Computed values

ScHfZr₃ (Cm, No. 8)
functional: PET-OMAD-S (machine-learned potential)
v_t (polycrystal): 1.852 km/s
Debye characteristic temperature from elastic data: 221.3 K

Ti₂VAlC₂ (P3m1, No. 156)
functional: HSE06 hybrid DFT
electronic density of states near the Fermi level (within about 0.4 eV): 0.272 states/eV per atom

MgCN2 (P63/mmc), -2.4% uniaxial strain along [1-100]
functional: DFT (PBEsol)
cell volume per atom: 10.7 Å³/atom

RuGa2 (P4/mmm)
functional: PET-OMat-S (machine-learned potential)
Debye characteristic temperature from elastic data: 368.1 K
measured: RuGa2 (orthorhombic TiSi2 type, Fddd): Debye temperature = 450 K (ceramic, from elastic constants, ultrasonic pulse echo)